* AgMnSe2 [#160]: SevenNet-l3i5 (machine-learned potential) volume 22.6 Å³ per atom
* TiV3C3 [#160], under biaxial strain of -3% in the (0001) plane: CHGNet 0.3.0 (machine-learned potential) volume 10.0 Å³ per atom
* VZr2NbO8 [#35]: DFT (PBEsol) volume 11.8 Å³ per atom
* AuSn4Sb [#166]: hybrid DFT (HSE06) volume 28.1 Å³ per atom
* V4Mo3Ru2 [#164]: SOGGA volume 13.7 Å³ per atom
* Mg2Zn5S5Se2 [#8]: DFT (r2SCAN) volume 21.3 Å³ per atom
* SrPbW2Se8 [#82]: DFT (r2SCAN) volume 29.8 Å³ per atom
* C14H14N4O4 [P-1]: rVV10 volume 9.2 Å³ per atom; vs measured: volume = 9.93 Å³/atom (298 K, diffraction)
* GeCl2F [#139]: MS-PBEl volume 24.9 Å³ per atom
* ScBiIn2O6 [P-6m2]: hybrid DFT (HSE06) volume 14.0 Å³ per atom
* Ba3Cu6SiGe2 [#12], under biaxial strain of +0.75% in the (001) plane: DFT (PBEsol) volume 21.4 Å³ per atom
* Al2NP [R3m], at 8 GPa: PET-MAD-S 1.6 (machine-learned potential) volume 14.0 Å³ per atom
* Rb2CuBr7 [I4/mmm]: DFT (PBEsol) volume 32.4 Å³ per atom
* MoCd6 [#225]: vdW-DF-cx volume 21.0 Å³ per atom
* AgSbTe2 [Cmmm]: WC volume 26.9 Å³ per atom; vs measured: AgSbTe2 (P4/mmm): volume = 27.91 Å³/atom (293 K, diffraction)
* Ga2Al2N3P [#8], uniaxially strained by -2% along [001]: DFT (r2SCAN) volume 12.8 Å³ per atom
* Ge3Si4C3 [#160], uniaxially strained by +1.5% along [11-20]: DFT (r2SCAN) volume 15.1 Å³ per atom
* BaSrHg2Sb2 [#164]: DFT (PBEsol) volume 30.5 Å³ per atom
* Mn2Co3Sn [Cmmm]: DFT (r2SCAN) volume 12.7 Å³ per atom
* Ba2CuO2F2 [#139], at a pressure of 2 GPa: SevenNet-l3i5 (machine-learned potential) volume 16.1 Å³ per atom
* WMoRuCo5 [#1]: DFT (PBEsol) volume 11.6 Å³ per atom
* RhIn3 [#136], at a pressure of 6 GPa: DFT (PBEsol) volume 20.4 Å³ per atom
* AlGa [R-3m], -0.5% biaxial strain in the (0001) plane: DFT (PBEsol) (remark: doubtful: the k-mesh, or the interpolation on it, may be too coarse) volume 16.6 Å³ per atom
* K5AgO2Te [#123]: DFT (r2SCAN) volume 29.9 Å³ per atom